orthorhombic HfVO₄ (hafnium vanadium oxide) in Cmmm; GGA-PBEsol; unit cell dimension a 6.527 Å; cell length b 6.590 Å; lattice parameter c 3.080 Å; volumetric mass density 7.356 g/cm³; average nearest-neighbor distance ⟨dNN⟩ 1.951 Å; smallest interatomic separation 1.911 Å
tetragonal Mo₅As₄ (molybdenum arsenide) in I4/m; GGA-PBE; unit cell dimension a 9.679 Å; lattice parameter c 3.293 Å; volumetric mass density 8.390 g/cm³; average nearest-neighbor distance ⟨dNN⟩ 2.542 Å; smallest interatomic separation 2.509 Å [experiment: a = 9.595, c = 3.284 Å (powder, X-ray diffraction)]
15R-SiC in R3m; GGA-PBEsol; unit cell dimension a 3.080 Å; lattice parameter c 37.79 Å [experiment: a = 3.08, c = 37.82 Å (15R)]
PdNiAg2 in Pmmm; GGA-PBE; unit cell dimension a 2.800 Å; cell length b 3.939 Å; lattice parameter c 5.592 Å; volumetric mass density 10.25 g/cm³; average nearest-neighbor distance ⟨dNN⟩ 2.744 Å; smallest interatomic separation 2.706 Å
quartz (SiO₂) in P3₂21; GGA-PBEsol; unit cell dimension a 4.958 Å; lattice parameter c 5.453 Å; volumetric mass density 2.578 g/cm³; average nearest-neighbor distance ⟨dNN⟩ 1.621 Å; smallest interatomic separation 1.621 Å [experiment: a = 4.9, c = 5.397 Å (α-quartz, single crystal), density = 2.648 g/cm³ (α-quartz)]
ScAlN2 in R-3m, Hg substituting for Al, 1 in 8; r²SCAN; unit cell dimension a 3.079 Å; lattice parameter c 29.93 Å; mean dopant–neighbour distance over the 6 closest atoms 2.278 Å; relative change in volume per atom 3.966 %
LiNbO3-type LiTaO₃, N_O center, 8.33% N doping; r²SCAN; unit cell dimension a 5.156 Å; lattice parameter c 13.88 Å; mean dopant–neighbour distance over the 4 closest atoms 2.146 Å; relative change in volume per atom 1.198 %
SnSSe in P3m1; PBE+D3(BJ); unit cell dimension a 3.747 Å; lattice parameter c 11.83 Å; volumetric mass density 5.307 g/cm³; average nearest-neighbor distance ⟨dNN⟩ 2.638 Å; mean spacing of neighbouring layers 5.913 Å
β-RuP₄, Si_P center (site 5 of 6), 8.33% Si doping; LDA; unit cell dimension a 4.651 Å; cell length b 7.195 Å; lattice parameter c 7.445 Å; mean dopant–neighbour distance over the 4 closest atoms 2.323 Å; relative change in volume per atom 0.653 %
rhombohedral Y₂ScAlO₆ (yttrium scandium aluminum oxide) in R3; r²SCAN; unit cell dimension a 5.427 Å; lattice parameter c 13.51 Å
CsCl-type RuAl; GGA-PBE; unit cell dimension a 3.004 Å; volumetric mass density 7.847 g/cm³; average nearest-neighbor distance ⟨dNN⟩ 2.601 Å; smallest interatomic separation 2.601 Å [experiment: a = 2.992 Å (diffraction), density = 7.95 g/cm³ (B2)]
monoclinic YScN₂ (yttrium scandium nitride) in C2/m; GGA-PBE; unit cell dimension a 11.06 Å; cell length b 3.339 Å; lattice parameter c 5.799 Å; volumetric mass density 5.098 g/cm³; average nearest-neighbor distance ⟨dNN⟩ 2.304 Å; β angle of the conventional unit cell 100.1 degrees
LiAc4HgGe2 in R-3m; r²SCAN; unit cell dimension a 5.589 Å; lattice parameter c 27.53 Å
ReO3-type AlF₃; r²SCAN; unit cell dimension a 3.592 Å; volumetric mass density 3.008 g/cm³; average nearest-neighbor distance ⟨dNN⟩ 1.796 Å; Al–neighbour distance averaged over the 6 closest atoms 1.796 Å [experiment: AlF3 (trigonal, R-3c): density = 3.1 g/cm³]
B2 CoFe in Pm-3m, Ru substituting for Co, 6.25% Ru; GGA-PBE; unit cell dimension a 2.852 Å; mean dopant–neighbour distance over the 8 closest atoms 2.514 Å; relative change in volume per atom 1.097 %
InSi2TaO8 in I-4m2, Pb substituting for In, 1 in 4; GGA-PBE; unit cell dimension a 6.641 Å; lattice parameter c 6.022 Å; mean dopant–neighbour distance over the 8 closest atoms 2.350 Å; relative change in volume per atom 1.728 %
tetragonal DyBi₂O₄Cl in P4/mmm; GGA-PBE; unit cell dimension a 3.903 Å; lattice parameter c 9.102 Å [experiment: a = 3.855, c = 8.893 Å (diffraction)]
YScGa4N6 in Cm, C substituting for N (site 3 of 4), 16.7% C; GGA-PBE; unit cell dimension a 5.907 Å; cell length b 10.41 Å; lattice parameter c 5.194 Å; mean dopant–neighbour distance over the 4 closest atoms 2.218 Å; relative change in volume per atom 1.496 %
monoclinic Ga₅As₃Sb₂ in Cm; r²SCAN; unit cell dimension a 7.183 Å; cell length b 4.147 Å; lattice parameter c 17.07 Å
tetragonal Hg₃ZnTe₄ (mercury zinc telluride) in P4̄m2, Cu_Hg center (site 2 of 2), 16.7% Cu doping; LDA; unit cell dimension a 4.360 Å; lattice parameter c 12.62 Å; mean dopant–neighbour distance over the 4 closest atoms 2.501 Å; relative change in volume per atom -4.843 %
tetragonal LaRu₂Si₂ (lanthanum ruthenium silicide) in I4/mmm, Ge_Si center, substituted fraction x = 1/10; GGA-PBEsol; unit cell dimension a 4.205 Å; lattice parameter c 9.870 Å; mean dopant–neighbour distance over the 4 closest atoms 2.443 Å; relative change in volume per atom 0.549 %
tetragonal Ba₂YCu₃O₈ (barium yttrium copper oxide) in P4/mmm, Cs_Ba center, substituted fraction x = 1/4; GGA-PBE; unit cell dimension a 3.921 Å; lattice parameter c 11.70 Å; mean dopant–neighbour distance over the 8 closest atoms 2.859 Å; relative change in volume per atom 1.108 %
K2Te in Fm-3m, I substituting for Te, 1 in 8; r²SCAN; unit cell dimension a 8.247 Å; mean dopant–neighbour distance over the 8 closest atoms 3.714 Å; relative change in volume per atom 2.238 %
hexagonal Gd2O3 in P-3m1; GGA-PBE; unit cell dimension a 3.743 Å; lattice parameter c 5.961 Å; volumetric mass density 8.321 g/cm³; average nearest-neighbor distance ⟨dNN⟩ 2.326 Å; smallest interatomic separation 2.252 Å [experiment: Gd2O3 (phase not stated): density = 7.41 g/cm³ (theoretical (fully dense))]
trigonal TiNb₃Al₂C₂ (titanium niobium aluminum carbide) in P3m1; GGA-PBE; unit cell dimension a 3.096 Å; lattice parameter c 13.93 Å
Al2AsP in P-4m2; GGA-PBE; unit cell dimension a 3.971 Å; lattice parameter c 5.619 Å
SnGe7 in P3m1, As substituting for Sn, 1 in 4; GGA-PBEsol; unit cell dimension a 4.092 Å; lattice parameter c 13.32 Å; mean dopant–neighbour distance over the 4 closest atoms 2.520 Å; relative change in volume per atom -0.804 %
InGa5As2Sb4 in P3m1, S substituting for As (next to 4 Ga), 1 in 6; r²SCAN; unit cell dimension a 4.304 Å; lattice parameter c 20.89 Å; mean dopant–neighbour distance over the 4 closest atoms 2.581 Å; relative change in volume per atom 0.298 %
3C-AlN; GGA-PBEsol; unit cell dimension a 4.378 Å; volumetric mass density 3.245 g/cm³; average nearest-neighbor distance ⟨dNN⟩ 1.896 Å; Al–neighbour distance averaged over the 4 closest atoms 1.896 Å [experiment: a = 4.38 Å (zincblende, 298 K); AlN (wurtzite, P63mc): density = 3.26 g/cm³ (300 K)]
monoclinic SnSi₃Ge₄ in Cm, Al_Si center (site 1 of 3), substituted fraction x = 1/12; r²SCAN; unit cell dimension a 15.02 Å; cell length b 4.003 Å; lattice parameter c 6.945 Å; mean dopant–neighbour distance over the 4 closest atoms 2.486 Å; relative change in volume per atom 0.517 %
monoclinic intermetallic KLaAl₈ in C2/m; GGA-PBE; unit cell dimension a 12.19 Å; cell length b 4.431 Å; lattice parameter c 8.866 Å; volumetric mass density 2.947 g/cm³; average nearest-neighbor distance ⟨dNN⟩ 2.787 Å; β angle of the conventional unit cell 112.0 degrees
orthorhombic Mg₃Zn₂O₅ (magnesium zinc oxide) in Immm; GGA-PBEsol; unit cell dimension a 2.998 Å; cell length b 4.233 Å; lattice parameter c 14.98 Å